Computed values

[hybrid DFT (HSE06)] Sr₃Al₂P₄ (space group C2/c, no. 15): theoretical least direct gap = 1.97 eV
[the RPA on the volume (on r2SCAN's orbitals)] CuNbO₃ (space group C2/m, no. 12): volume by the RPA = 13.72 Å³ per atom [observed: volume = 13.54 Å³/atom (diffraction)]
[r2SCAN+U] Li₂MnF₅ (space group C2/c, no. 15): bulk modulus = 57 GPa
[r2SCAN+rVV10] Co (space group Fm-3m): theoretical band gap = 0.00 eV [observed: band gap = 0 eV (A1, metallic, no gap)]
[DFT (r2SCAN)] Sr₄FeIrO₈ (space group Cmmm, no. 65): shear modulus = 58 GPa, Young's modulus = 150 GPa
[DFT (r2SCAN)] HfMnSi (space group Pnma, no. 62): density = 9.26 g/cm³, energy above competing phases = -89 meV/atom, cohesive energy = 5.48 eV/atom, states at Fermi level = 0.24 per eV per atom
[hybrid DFT (HSE06)] LiZnSb (space group F-43m, no. 216): theoretical least direct gap = 1.57 eV
[r2SCAN+rVV10] LaBiOS₂ (space group P4/nmm, no. 129): density = 6.26 g/cm³, energy above competing phases = -5 meV/atom, cohesive energy = 5.14 eV/atom